First-principles data

We ran r²SCAN, of the electrons alone, at long wavelengths on Cs5AgCl4 [P4/mmm] and found that its refractive index n is 1.888 and its Δn is 0.205. When LaRuIrBe2 [I4mm] is calculated with r2SCAN, the ρ is 9.35 g/cc, the cohesive energy of the solid is 5.32 eV per atom and the N(EF) is 0.273 per eV per atom. We ran r2SCAN on Ca5Ga2N4 [Cmce] and found that its smallest principal value of ħω_p is 0.33 eV, its solar absorption efficiency of a flat surface is 71 %, its localized surface plasmon resonance quality factor −ε1/ε2 at 633 nm is 0.00, its reflectivity at 633 nm is 22 %, its luminous transmittance in daylight (10 nm film) is 65 % and its 633 nm reflectivity contrast between light polarizations is 18 points. When MgCoAs [P4/nmm] is calculated with r2SCAN, the formation enthalpy is -0.38 eV per atom. When Pb2O(CO3) [P212121] is calculated with r2SCAN, the volume per atom is 16.1 Å³/atom. When it is measured, the volume is 15.43 Å³/atom (diffraction). We ran HSE06 on LiAcTi2O6 [Pmm2] and found that its calculated energy band gap is 3.74 eV. We ran PBEsol on SrRhHgH [P-6m2] and found that its formation enthalpy is -0.42 eV per atom. We ran HSE06 on BIBO (BiB3O6) and found that its calculated energy band gap is 5.42 eV. Experiment gives BiB3O6 (C2) a band gap of 4.55 eV (single crystal). When defect chalcopyrite CdGa2S4 [I-4] is calculated with r2SCAN, the electron effective mass is 0.25 mₑ. When CdGa2S4 (I-4) is measured, the electron mass is 0.21 m_e (single crystal, along c, 10 K, analysis of measured exciton spectra). When LiZr2Pb [F-43m] is calculated with r2SCAN, the formation enthalpy is 0.09 eV per atom. We ran r²SCAN+rVV10 on YZrNbN3 [P3m1] and found that its formation enthalpy is -1.77 eV per atom. When Pb(HCO2)2 [P21212] is calculated with HSE06, the calculated energy band gap is 5.24 eV. When LiAl2H [P4/nmm] is calculated with r2SCAN, the formation enthalpy is -0.10 eV per atom. When ordered PdI0.5Cl1.5 [P1] is calculated with r²SCAN+rVV10, the electron effective mass is 0.60 mₑ. When Zn(NH3)CN2 [Pna2_1] is calculated with r²SCAN+rVV10, the ρ is 2.36 g/cc, the E_hull (compound itself excluded from the hull) is 8 meV per atom and the cohesive energy of the solid is 4.12 eV per atom. We ran r2SCAN on Ca2Rh3P [R-3m] and found that its formation enthalpy is -0.79 eV per atom.